DFT results

- Zr15Ru (space group Pm-3m): r2SCAN volume 22 Å³ per atom
- YHfNO2 (space group I2_12_12_1), under 20 GPa pressure: PBEsol mean electron effective mass 0.52 electron masses
- Ti4C2AsSe (space group P-6m2): MACE-MPA-0 (machine-learned potential) bulk modulus 169 GPa
- KLi2LaBi2 (space group P-3m1): HSE06 calculated band gap 1.0 eV
- NiAuSn6 (space group R-3): SevenNet-0 (machine-learned potential) shear modulus (Hill average) 6.24 GPa, Young's modulus (Hill average) 18.07 GPa, elastic constant C11 73.65 GPa, elastic constant C12 57.42 GPa, elastic constant C13 50.34 GPa, elastic constant C33 61.53 GPa
- Ba2Sc2O5 (space group P2_1/c): LDA mean electron effective mass 0.49 electron masses
- Sn6P3Se4S2 (space group C2/m): rev-vdW-DF2 formation energy -0.3 eV per atom
- BaMn4O7 (space group P6_3/m): PBEsol (remark: not the ground state) largest spin moment on one atom 3.631 μB
- SmAg2Ge2 (space group I4/mmm), +2% biaxial strain in the (001) plane: PBEsol density of states within about 0.2 eV of the Fermi level 2.381 states/eV per atom, spin polarisation near the Fermi level 87.93 %, largest spin moment on one atom 5.437 μB, energy relative to the unstrained cell 4.915 meV/atom, mean in-plane stress, positive in tension 2.081 GPa
- SrMg2Hg6 (space group Immm): r2SCAN lattice constant a 3.873 Å, lattice constant b 8.317 Å, lattice constant c 13.93 Å, density 9.916 g/cm³, mean distance to the nearest neighbour 2.928 Å, shortest distance from Hg to its first shell of neighbours 2.848 Å
- Cu3Ag3Sn2Sb2 (space group Pm): r2SCAN (remark: doubtful) density of states within about 0.2 eV of the Fermi level 0.387 states/eV per atom
- 1T-PtSe2 (space group P-3m1), shear strain of +2.25% between the [1-100] and [11-20] directions: PBEsol density of states within about 0.2 eV of the Fermi level 0.231 states/eV per atom, mean Fermi velocity 3.731 10⁵ m/s
- TiAlMo5 (space group Fmm2), under 3 GPa pressure: r2SCAN lattice constant a 3.166 Å, lattice constant b 4.445 Å, lattice constant c 30.59 Å, density 8.557 g/cm³, mean distance to the nearest neighbour 2.687 Å, shortest distance from Mo to its first shell of neighbours 2.651 Å
- Rh2Ni3 (space group Immm), (001) plane strained biaxially by +0.75%: PBEsol (remark: doubtful) largest spin moment on one atom 0.118 μB
- NbRu4Al3 (space group P4/mmm): PBEsol density of states within about 0.4 eV of the Fermi level 0.559 states/eV per atom
- AlB4Sb3As2 (space group R3m), +0.75% [11-20] uniaxial strain: MACE-MPA-0 (machine-learned potential) (remark: doubtful) volume 18 Å³ per atom
- MnNiGe4 (space group P4/mmm): LDA density of states within about 0.2 eV of the Fermi level 0.702 states/eV per atom, spin polarisation near the Fermi level -10.26 %, largest spin moment on one atom 2.498 μB
- Ba3SrW2O6F8 (space group P1): r2SCAN calculated smallest direct gap 4.218 eV
- cubic perovskite KZnF3: WC volume 13 Å³ per atom [experiment: volume 13.29 Å³/atom (diffraction)]
- HfZr5GaSb2 (space group Amm2): HSE06 density of states within about 0.2 eV of the Fermi level 0.270 states/eV per atom
- Ni2AuZn (space group P4/mmm): HSE06 (remark: doubtful: the cell isn't fully relaxed) formation energy -0.1 eV per atom
- Ti6Fe2Co3Ir (space group I4mm), (110) plane strained biaxially by -4.5%: r2SCAN net magnetic moment 0.3 μB per atom
- Ta3Ir4Al (space group P4/mmm): HSE06 (remark: doubtful: it includes the strain energy of another functional's geometry) formation energy -0.9 eV per atom
- MgCu2In2S5 (space group P1): HSE06 calculated band gap 1.1 eV
- FePt2 (space group I41/amd), spins alternating (110) planes: r2SCAN calculated band gap 0.0 eV
- BaIrGa2 (space group Cmcm): SevenNet-0 (machine-learned potential) (remark: doubtful: it relaxed to a cell whose proportions differ from the given one's by over 8%) lowest optical phonon at the zone centre (negative if imaginary) 39.38 cm⁻¹
- MgAl2SnO6 (space group P-3m1): MS2 hole mass (harmonic mean over directions) 1.245 m_e
- Sr4N2HCl (space group R-3m): r2SCAN formation energy -1.2 eV per atom
- MgPbSnS3 (space group P3m1): BEEF-vdW volume 24 Å³ per atom
- Co4PtPd4 (space group I4/mmm), at the lattice parameters of Co4PtNi4: PBEsol net magnetic moment 0.9 μB per atom
- C6H4Se4 (space group P21/c): rVV10 formation energy 0.3 eV per atom
- MgAu2Ga (space group Fm-3m), (001) plane strained biaxially by +0.8%: r2SCAN density 11.98 g/cm³, mean distance to the nearest neighbour 2.801 Å, shortest distance from Mg to its first shell of neighbours 2.801 Å, longest distance from Mg to its first shell of neighbours 2.801 Å, strain normal to the (001) plane -1.798 %